First-principles data

Cu2AlN2I (space group I-4m2) by PET-OMAD-S (machine-learned potential) => ΔHf -0.06 eV atom⁻¹
CoCuSn₂ (space group P3̄m1, no. 164) by r2SCAN meta-GGA => ΔHf 0.06 eV atom⁻¹
ordered AlP₀.₂₅As₀.₇₅ (space group Pm, no. 6) by r2SCAN meta-GGA => ΔHf -0.65 eV atom⁻¹
demicheleite-(Cl) (bismuth sulfochloride) by PBE+D3(BJ) => ΔHf -0.80 eV atom⁻¹ [measured: formation enthalpy -208 kJ/mol (give or take 0.023, at 298 K, from decomposition pressures)]